| crystal | space group | case | expt. | theory | remark | calculated smallest direct gap [eV] |
|---|---|---|---|---|---|---|
| α-NaVO3 | C2/c | - | band gap = 3.1 eV (powder, 295 K, diffuse reflectance) | revPBE | - | 3.230 |
| rhombohedral Ba2OTe | #166 | +1.5% biaxial strain in the (11-20) plane | unstrained Ba2OTe (P4/nmm): optical gap = 3.0 eV (approximate value) | HSE06@PBE | - | 2.204 |
| tetragonal Sr2ZrSnO6 | #87 | - | - | HSE06@PBE | - | 6.062 |
| rhombohedral BaTiO3 | - | -1.5% uniaxial strain along [0001] | unstrained BaTiO3 (tetragonal, P4mm): smallest direct gap = 3.05 eV (single crystal, 298 K, from k^2 extrapolation, optical absorption edge) | revPBE | - | 2.452 |
| orthorhombic Zr3GeO8 | #71 | - | - | PBE0@PBE | - | 4.612 |
| tetragonal BaCa2PAs | #99 | +0.8% biaxial strain in the (100) plane | - | HSE06@PBE | - | 2.448 |
| cubic GaAs | - | - | band gap = 1.42 eV (300 K, bulk) | revPBE+D3(BJ) | - | 0.619 |
| SnGe3Se4 | Pm | -1.5% uniaxial strain along [010] | - | HSE06@PBE | - | 1.376 |
| monoclinic NaHSeO4 | #14 | +2.4% uniaxial strain along [001] | - | DFT-LDA | - | 3.555 |
| wurtzite AlAs | - | on the lattice of GaAs | unstrained AlAs (zinc blende, F-43m): smallest direct gap = 2.9 eV (photoresponse of surface barrier contact) | revPBE | - | 1.847 |
| Ga2SeS | P63mc | -1.5% biaxial strain in the (0001) plane | - | BLYP+D3(BJ) | - | 1.155 |
| orthorhombic TiBi2S6 | #43 | +1.5% biaxial strain in the (001) plane | - | GGA-PBE | - | 1.148 |
| monoclinic Ge2BiSb3Te8 | #6 | - | - | HSE06@PBE | doubtful: the step to a band edge, which was taken from another method's bands, may not hold here | 0.493 |
| triclinic NaH4N3C3O4 | #2 | - | optical gap = 5.06 eV (powder, UV/Vis absorption edge) | HSE06@PBE | - | 6.234 |
| monoclinic Y2HgZrO6 | #14 | - | - | GGA-PBEsol | - | 2.375 |
| monoclinic ordered Sn0.5Ge1.5SiN4 | #6 | - | - | GGA-PBEsol | - | 1.980 |
| KNbO3 | Pm-3m | - | - | HSE06@PBE | - | 4.042 |
| rhombohedral NaNCO | #160 | +1.6% uniaxial strain along [0001] | - | PBE0 | - | 6.748 |
| Sr2PtTeO6 | I4/m | - | - | GGA-PBEsol | - | 0.246 |
| KI | P63/mmc | - | KI (rocksalt, Fm-3m): band gap = 6.0 eV | r²SCAN | - | 4.374 |
| orthorhombic Ta2O5 | #59 | +3% biaxial strain in the (100) plane | unstrained Ta2O5 (Amm2): band gap = 4.0 eV (powder, diffuse reflectance) | HSE06@PBE | - | 4.942 |
| In2PCl | Pmn21 | - | - | DFT-LDA | - | 0.361 |
| orthorhombic InTaO4 | #65 | +2% biaxial strain in the (100) plane, other dimensions held | - | PBE0@PBE | - | 4.925 |
| cubic Cu3TaSe4 | #215 | - | - | HSE | - | 2.977 |